{"compound": "CaSe2O5 (calcium diselenite)", "space_group": "C2/c, #15", "system": "(001) facet, 8.0 Å thick layer", "method": "HSE06", "average distance from each atom to its closest neighbor [Å]": 1.750, "height difference between the highest and lowest nuclei in the film [Å]": 7.095, "closest atom–atom distance [Å]": 1.638}
{"compound": "Ru3TaGe2", "system": "(101) thin film, around 11 Å in thickness, indices relative to the ordered structure's axes, outermost Ru exchanged for Pd", "method": "PBEsol", "average distance from each atom to its closest neighbor [Å]": 2.546, "distance between the outermost atomic planes [Å]": 10.58, "first-neighbor distance from a substitutional site to the film's host atoms [Å]": 2.521}
{"compound": "ZnNi4O5 (001)", "space_group": "Immm, #71", "system": "7.3 Å thick layer", "method": "HSE06", "remark": "not the ground state", "VBM depth below vacuum [eV]": 4.77}
{"compound": "BiGaPt5", "space_group": "P4/mmm, #123", "system": "Ag dopant on a Bi site (Ag(Bi)), substituted fraction x = 1/4", "method": "r2SCAN", "DOS within ~0.4 eV of E_F [states/eV per atom]": 0.500}
{"compound": "CrLiSe2 (11-20)", "space_group": "R-3m, #166", "system": "14.6 Å thick layer", "method": "PBEsol", "vacuum work function [eV]": 4.62}
{"compound": "SrN", "space_group": "C2/m", "system": "(001) surface, 6.6 Å film", "method": "r²SCAN+D3(BJ)", "vacuum work function [eV]": 1.79}
{"compound": "GaRb4I5 (100)", "space_group": "I4, #79", "system": "5.6 Å thick layer", "method": "PBEsol", "γ_surf [J m-2]": 0.13}
{"compound": "Sn2Pd9Pt", "space_group": "P4/mmm, #123", "system": "Cd dopant on a Sn site (Cd(Sn)), substituted fraction x = 1/4", "method": "r²SCAN+SOC", "DOS within ~0.4 eV of E_F [states/eV per atom]": 0.854}
{"compound": "Mg4AuZn3", "space_group": "R-3m", "system": "(10-10) surface, 6.6 Å film", "method": "r2SCAN", "average distance from each atom to its closest neighbor [Å]": 2.735, "height difference between the highest and lowest nuclei in the film [Å]": 5.692, "closest atom–atom distance [Å]": 2.612}
{"compound": "Nb2HfB4", "space_group": "Immm, #71", "method": "r2SCAN", "a-axis length [Å]": 3.162, "cell length b [Å]": 3.357, "length of lattice vector c [Å]": 14.18}
{"compound": "perovskite GaLuO3 (100)", "system": "8.3 Å thick layer", "method": "PBEsol", "calculated bandgap energy [eV]": 2.43}
{"compound": "ordered Sr0.5Ca1.5ScAg4Ge3", "space_group": "Fmm2, #42", "method": "PBEsol", "formation energy per atom [eV atom⁻¹]": -0.37}
{"compound": "Cu13Pt2", "space_group": "P-1, #2", "method": "r2SCAN", "formation energy per atom [eV atom⁻¹]": -0.07}
{"compound": "AgAu4Pt", "space_group": "Cmmm, #65", "system": "neutral Pt vacancy (V(Pt)), 36-atom cell, μ_i = μ_i(pure element)", "method": "PBEsol", "defect formation enthalpy ΔH_f [eV]": 0.61}
{"compound": "In4IrCa (001)", "space_group": "Pmma, #51", "system": "7.4 Å thick layer", "method": "r²SCAN+SOC", "DOS within ~0.2 eV of E_F [states/eV per atom]": 0.803}
{"compound": "ZrSiO4 (zirconium silicate)", "space_group": "I4_1/amd, #141", "system": "Rh dopant on a Si site (Rh(Si)), 12.5% Rh substitution", "method": "rSCAN", "net μ_spin per cell [Bohr magnetons]": 1, "maximum atom-resolved spin moment [Bohr magnetons]": 0.604}
{"compound": "CsRb3Ba4As2Sb2", "space_group": "I4mm", "method": "PBEsol", "mixing energy relative to Cs2Ba2AsSb and Rb2Ba2AsSb in the P4mm structure [meV/atom]": 0.259}
{"compound": "Sn7GaSi6Ge10", "space_group": "P1, #1", "system": "far configuration", "method": "HSE06", "remark": "doubtful", "DOS within ~0.4 eV of E_F [states/eV per atom]": 0.096}
{"compound": "ordered Ga0.25Al0.75Sb", "space_group": "Pmm2, #25", "system": "neutral Al vacancy (V(Al)) (site 1 of 2), 32-atom cell, μ_i = μ_i(pure element)", "method": "r²SCAN+D3(BJ)", "defect formation enthalpy ΔH_f [eV]": 3.03}
{"compound": "CuInO3", "space_group": "R3m", "system": "(11-20) surface, 6.8 Å film", "method": "HSE06", "calculated lowest direct band-gap energy E_dir [eV]": 1.053}
{"compound": "ordered Ge0.75Si0.25C", "space_group": "Pm, #6", "system": "Sn dopant on a Si site (Sn(Si)), substituted fraction x = 1/4", "method": "PBEsol", "DOS within ~0.4 eV of E_F [states/eV per atom]": 0.238}
{"compound": "Sc3SiTe2", "space_group": "C2/m, #12", "system": "I dopant on a Te site (I(Te)) (site 2 of 3), substituted fraction x = 1/12", "method": "TASK", "DOS within ~0.4 eV of E_F [states/eV per atom]": 0.409}
{"compound": "Pb4CdS5", "space_group": "Immm", "method": "PBEsol", "m_e* [m_0]": 0.19}
{"compound": "Au2In", "space_group": "Cmc21", "method": "PBEsol", "a-axis length [Å]": 4.372, "cell length b [Å]": 9.295, "length of lattice vector c [Å]": 5.636, "density [g/cc]": 14.75, "average distance from each atom to its closest neighbor [Å]": 2.818, "closest atom–atom distance [Å]": 2.809}
{"compound": "BaAu3Ge", "space_group": "P4/nmm", "method": "r²SCAN+D3(BJ)", "remark": "doubtful: it includes the strain energy of another functional's geometry", "formation energy per atom [eV atom⁻¹]": -0.57}
{"compound": "Sc2SbSe", "space_group": "P-6m2, #187", "system": "Bi dopant on a Sb site (Bi(Sb)), substituted fraction x = 1/12", "method": "LDA", "DOS within ~0.4 eV of E_F [states/eV per atom]": 0.548}
{"compound": "Au9PdPt2", "space_group": "P4/mmm, #123", "system": "neutral Au vacancy (V(Au)) (site 1 of 4), 24-atom cell, μ_i = μ_i(pure element)", "method": "TM", "remark": "doubtful: it includes the strain energy of another functional's geometry", "defect formation enthalpy ΔH_f [eV]": 1.50}
{"compound": "Ga2Te3Se2", "space_group": "C2/m, #12", "method": "LDA", "m_e* [m_0]": 0.30}
{"compound": "AuBaSbTe3 (010)", "space_group": "P2_1/m, #11", "system": "4.4 Å thick layer", "method": "PBEsol", "E_vac − E_CBM [eV]": 3.83}
{"compound": "ordered AgAlSe1.5S0.5", "space_group": "C2, #5", "method": "r2SCAN", "G_H [GPa]": 18.16, "E_VRH [GPa]": 49.22, "mixing energy relative to AgAlS2 and AgAlSe2 in the I-42d structure [meV/atom]": 2.858, "Poisson's ratio (Voigt–Reuss–Hill average)": 0.356, "polycrystalline longitudinal sound velocity [km/s]": 4.137, "shear sound speed (polycrystalline) [km/s]": 1.958}
{"compound": "LaCuCdAs2", "space_group": "P3m1", "system": "neutral Cd-on-Cu antisite, 45-atom cell, from the pure elements", "method": "r²SCAN+SOC", "remark": "doubtful: it includes the strain energy of another functional's geometry", "defect formation enthalpy ΔH_f [eV]": 0.06}
{"compound": "ordered Cd0.5Zn0.5S0.5Se0.5", "space_group": "R3m, #160", "system": "neutral Zn vacancy (V(Zn)) (site 2 of 4), 48-site supercell", "lab value": "Cd0.5Zn0.5S0.5Se0.5 (wurtzite, P63mc): band gap = 2.43 eV (film, 300 K, optical transmission)", "method": "B3LYP", "remark": "doubtful: the moment doesn't fit the electron count, so bands are partly filled on this k-mesh", "calculated largest spacing between adjacent energy levels near the Fermi level [eV]": 1.206, "calculated energy separation between the highest filled and lowest empty states [eV]": 0.000, "net μ_spin per cell [Bohr magnetons]": 1, "maximum atom-resolved spin moment [Bohr magnetons]": 0.300}